Calculated properties

| Formula | Symmetry | System | measured | Method | Remark | Result |
|---|---|---|---|---|---|---|
| Mg2Ti4N3 | R-3m | - | - | DFT-r2SCAN | - | magnetic moment 0.00 μ_B/atom |
| ScZrP2 | P4/nmm, #129 | - | - | r²SCAN+rVV10 | - | mass density 4.45 g/cm3; energy relative to competing phases 11 meV per atom; cohesive energy 5.96 eV/atom; DOS at the Fermi level 0.27 per eV per atom |
| 2H-molybdenum ditelluride | - | - | - | r²SCAN+rVV10 | - | barrier height for layer gliding 3.80 meV/Å^2; barrier height for layer gliding (at the higher-barrier gap where there are two) 3.80 meV/Å^2 |
| spinel hafnium(IV) nitride | - | (311)-oriented surface | - | DFT-r2SCAN | - | r2SCAN-calculated energy of nondissociative adsorption of CH4 -0.49 eV |
| PtCu2Be9 | P-4m2, #115 | (103)-oriented surface | - | DFT-r2SCAN | - | surface energy γ 2.32 J/m² |
| La2Ir2O7 | Cmc2_1, #36 | (110)-oriented surface | - | DFT-r2SCAN | perhaps lowered by a distortion | surface energy γ 1.06 J/m² |
| silver selenate | Fddd, #70 | - | volume = 14.60 Å³/atom (diffraction) | DFT-HSE06 | - | mean atomic volume 15.3 Å3/atom |
| V4MoC4 | P21/c | - | - | DFT-r2SCAN | - | mass density 6.37 g/cm3; energy relative to competing phases 27 meV per atom; cohesive energy 6.62 eV/atom; DOS at the Fermi level 0.50 per eV per atom |
| spinel iron orthogermanate | - | pH: 7 | - | a Pourbaix diagram (r²SCAN+U, with tabulated energies of ions and oxides) | - | Gibbs free energy relative to the stable Pourbaix phases at 1.23 V and pH 7 0.28 eV/atom; fraction of atoms, not counting oxygen and hydrogen, that pass into solution or the gas phase at pH 7 and a potential of 1.23 V 33 %; volume of oxygen-bearing solid decomposition products relative to the original volume at 1.23 V and pH 7 0.7 |
| NbCoSi | Pnma, #62 | (210)-oriented surface | - | RPBE | on (210), next to Co, Nb and Si | RPBE activation energy for N2 dissociation from the gas phase 0.88 eV; RPBE energy barrier for N2 dissociation from the molecularly adsorbed state 1.30 eV; N2 dissociation TS energy (RPBE) 0.88 eV; RPBE dissociative adsorption energy of N2 (adjacent fragments) -0.75 eV |
| ordered CuGa0.75Al0.25Te2 | P-4m2, #115 | - | - | r²SCAN+rVV10 | - | mass density 5.81 g/cm3; energy relative to competing phases 8 meV per atom; cohesive energy 3.40 eV/atom |
| NiPt4Te8 | P3m1 | - | - | r²SCAN+rVV10 | - | mean atomic volume 23.6 Å3/atom |
| aluminum titanate | C2/c, #15 | - | - | DFT-r2SCAN | - | magnetic moment 0.00 μ_B/atom |
| ZrTa2SnC2 | P-6m2, #187 | - | - | DFT-r2SCAN | - | elongation of the Wulff shape 1; largest {hkl} Wulff area fraction 72 %; Wulff-shape surface energy Σγ_hkl A_hkl/ΣA_hkl 0.97 J/m² |
| NbCu2Au15In2 | C2/m | (110) surface | - | DFT-r2SCAN | - | vacuum work function 4.55 eV |
| CaTiN2 | P4/nmm | (101) surface | - | DFT-r2SCAN | - | surface energy γ 1.27 J/m² |
| KMg2BiTe | Pnma | - | - | HSE06+D3 | - | theoretical energy gap 1.45 eV |
| La3Si6N11 | P4bm, #100 | (111)-oriented surface | - | DFT-r2SCAN | from the mean of two faces 1.3 eV apart | semilocal ionization energy 5.00 eV; χ (semilocal DFT) 1.55 eV |
| Al4RhF15 | R32, #155 | - | - | DFT-r2SCAN | - | ΔHf -3.45 eV/atom |
| Hf2N2Te | P-3m1, #164 | - | - | DFT-r2SCAN | - | mass density 10.41 g/cm3; energy relative to competing phases 13 meV per atom; cohesive energy 6.54 eV/atom; DOS at the Fermi level 0.10 per eV per atom |
| MnScTi2O6 | R3, #146 | Va_O×, under oxygen-rich conditions | - | DFT-r2SCAN | - | defect formation energy 6.11 eV |
| ordered In0.875Al0.125P | F-43m, #216 | - | - | r²SCAN+rVV10 | - | elongation of the Wulff shape 1; Wulff shape flatness 1; largest {hkl} Wulff area fraction 91 %; Wulff-shape surface energy Σγ_hkl A_hkl/ΣA_hkl 0.89 J/m²; energy of formation for a particle 5 nanometres in size -0.212 eV/atom; particle sphericity from the Wulff construction 0.92 |
| ScNbRu2 | F-43m, #216 | (311)-oriented surface | - | DFT-r2SCAN | - | surface energy γ 1.51 J/m² |
| KLi2Sr4Si2Cl3 | R-3m | - | - | HSEsol | - | theoretical energy gap 0.65 eV |
| Mg6Ti9N16 | R-3m, #166 | - | - | DFT-r2SCAN | - | B0 210 GPa |
| DyTm3O6 | R3, #146 | - | - | DFT-r2SCAN | - | mean atomic volume 13.9 Å3/atom |
| Hf8W4C11 | P6_3/mmc, #194 | nonmagnetic calculation | - | DFT-r2SCAN | - | mass density 13.76 g/cm3; cohesive energy 7.92 eV/atom; DOS at the Fermi level 0.242 per eV per atom |
| La7Sc8ThO24 | P-1 | (100) surface | - | DFT-r2SCAN | - | surface energy γ 1.21 J/m² |
| Mg2Ni2Zn | I4/mmm, #139 | - | - | DFT-r2SCAN | - | mean atomic volume 14.4 Å3/atom |
| ordered In0.25Ga0.75BO3 | R32, #155 | gap: G0W0 | - | the Bethe-Salpeter equation (on r²SCAN's bands) | - | BSE binding energy of the lowest singlet exciton 0.573 eV; splitting between the lowest singlet and the lowest bright exciton 0.000 meV; energy of the first non-dark singlet exciton relative to the lowest singlet 0.000 meV; first bright exciton's total oscillator strength 0.13 per nm³; oscillator strength of the first bright exciton along its strongest polarization direction 0.2 per nm³; energy of the lowest singlet exciton relative to the lowest triplet 117.2 meV |
| Mg4As2Se | Fd-3m | (210) surface | - | DFT-r2SCAN | - | surface energy γ 0.75 J/m² |
| Li2Mg3BeIn2Te8 | C2, #5 | - | - | r²SCAN+rVV10 | - | B0 35 GPa |